Calculated properties

A (10-10) thin film of MgRh2 (approximately 13 Å thick) was studied in hybrid DFT (HSE06), where its workfunction equals 3.92 eV.
Co2AgCu2 [P3m1] was studied in hybrid DFT (HSE06) (remark: doubtful: it includes the strain energy of another functional's geometry), where its formation energy equals 0.15 eV per atom.
A neutral Pt-on-Bi antisite (site 2 of 2) in PtPd12Bi3 [P4/mmm] (32-atom cell, from the pure elements) was studied in r2SCAN+SOC (remark: doubtful: it includes the strain energy of another functional's geometry), where its formation enthalpy equals 0.73 eV.
Within r2SCAN+SOC, a substitutional platinum impurity at the silver site (4-fold site) in LaAg2Al2 [Cmme] (sublattice concentration 1/12) is found to have an electronic DOS in a window of about ±0.4 eV centered on the Fermi energy of 0.553 states/eV per atom.
A neutral Ni-on-Br antisite in CsNiC2N2Br [I4/mmm] (28-atom cell, from the pure elements) was studied in DFT (r2SCAN) (remark: doubtful), where its formation enthalpy equals 5.31 eV.
Within GW (G₀W₀@r2SCAN), In3GaAl4Sb3As5 [Pm] is found to have a computed energy gap of 1.06 eV.
Within hybrid DFT (HSE06), YPd3Ga4 [P4/mmm] is found to have an electronic DOS in a window of about ±0.4 eV centered on the Fermi energy of 0.400 states/eV per atom.
Within hybrid DFT (HSE06), the (100) surface of MgCdS2 [P-4m2] (14.2 Å film) is found to have a valence band maximum below the vacuum level of 6.71 eV.
FePt4Ni4 [I4/mmm] was studied in r2SCAN+rVV10, where its electronic DOS in a window of about ±0.2 eV centered on the Fermi energy equals 0.608 states/eV per atom, its near-EF spin polarization equals -50.36 % and its highest spin moment of any atom equals 3.350 μB.
Within DFT (r2SCAN), a neutral Hf vacancy (site 1 of 2) in ScHf2TaC4 [P2/m] (32-atom cell, from the pure elements) is found to have a formation enthalpy of 9.18 eV.
Within BEEF-vdW, the (100) surface plane of tantalum monoboride [Cmcm] (thickness t = 9.8 Å) (remark: doubtful: it includes the strain energy of another functional's geometry) is found to have a surface energy σ of 4.35 J m-2.
Within DFT (LDA), a neutral vacancy on the magnesium sublattice in MgScGa [P31m] (27-atom host supercell) is found to have an electronic DOS in a window of about ±0.4 eV centered on the Fermi energy of 0.524 states/eV per atom.
A (100) thin film of NbPt (thickness ≈ 9 Å, Ta substituted for the outermost Nb) was studied in hybrid DFT (HSE06), where its workfunction equals 4.95 eV.
Within SCAN0, zirconium disulfide [C2/m] is found to have a computed largest eigenvalue gap in the neighborhood of the Fermi level of 2.714 eV and a computed energy of the lowest unoccupied state relative to the highest occupied state of 2.714 eV. In the lab, ZrS2 (1T octahedral layered, P-3m1) shows a band gap of 1.68 eV.
HfZr3Ti2S4Se8 [P1] was studied in rVV10, where its formation energy equals -1.35 eV per atom.
Within HSE06+D3(BJ), a substitutional phosphorus impurity at the selenium site (site 1 of 7) in Hf4SnS3Se7 [P3m1] (doped with 4.76% phosphorus) is found to have a computed largest eigenvalue gap in the neighborhood of the Fermi level of 0.568 eV and a computed energy of the lowest unoccupied state relative to the highest occupied state of 0.000 eV.
A neutral native gold interstitial in CaPd3Au [Imma] (30-atom supercell, referenced to the pure elements) was studied in MACE-MPA-0 (machine-learned potential) (remark: doubtful: the cell, or its vacuum, may be too small for this result), where its formation enthalpy equals 0.34 eV.
Within hybrid DFT (HSE06), the (110) surface plane of Pd4Te [P-421c] (thickness t = 3.8 Å) (remark: doubtful: it includes the strain energy of another functional's geometry) is found to have a surface energy σ of 1.16 J m-2.
The (001) surface plane of Ir2NiO6 [P42/mnm] (thickness t = 4.6 Å) was studied in DFT (PBEsol) (remark: doubtful), where its mean NN distance equals 1.822 Å, its vertical distance between the film's topmost and bottommost nuclei equals 3.251 Å and its shortest interatomic distance equals 1.809 Å.
cubic double perovskite Ba2ZnUO6 was studied in hybrid DFT (HSE06), where its computed largest eigenvalue gap in the neighborhood of the Fermi level equals 3.617 eV and its computed energy of the lowest unoccupied state relative to the highest occupied state equals 3.617 eV.
Within PET-OMat-S (machine-learned potential), Ti2MoIr3Si3 [Amm2] is found to have an average volume per atom of 14.5 Å³ per atom.
Sr2CoVO6 [Fm-3m] was studied in DFT (r2SCAN), where its average volume per atom equals 10.9 Å³ per atom.
The (101) surface plane of cadmium telluride [P42/mnm] (thickness t = 11.9 Å) was studied in DFT (PBEsol), where its valence band maximum below the vacuum level equals 5.39 eV. In experiments on CdTe (F-43m), the ionisation energy is 5.8 eV.
Co20Al3B6 [Fm-3m] was studied in OFR2, where its electronic DOS in a window of about ±0.4 eV centered on the Fermi energy equals 0.956 states/eV per atom, its near-EF spin polarization equals -42.90 % and its highest spin moment of any atom equals 1.181 μB. In the lab, it shows an ordered moment of 0.6 μB (for Co, thermomagnetic measurement).